DFT results

Calculations on Ru$_{2}$Ni in C2/c, #15 with DFT-r2SCAN yield a resistivity ρ at 300 K of 28.0 micro-ohm cm. Experiment gives unstrained KAgC2 (P4/mmm) a highest zone-centre phonon of 1963 cm⁻¹ (Raman). With DFT-HSE06, we obtain for KAgC2 in P4/mmm (-1.5% biaxial strain in the (110) plane) (remark: without LO-TO splitting) a maximum zone-center phonon frequency (no LO-TO splitting) of 2090 cm^-1. Calculations on LaPt2Cd2 in I4/mmm with DFT-r2SCAN yield a theoretical density of 11.40 g cm⁻³, a mean nearest-neighbour (NN) spacing of 2.822 Å, a lattice parameter a of 4.111 Å, a unit-cell parameter c of 13.00 Å and a ⟨d⟩ from the Cd site to its 4 NNs of 2.819 Å. With DFT-PBEsol, we obtain for Lu$_{8}$Si$_{5}$C in I$\bar{4}$, #82 a ΔE$_{f}$ of -0.60 eV per atom.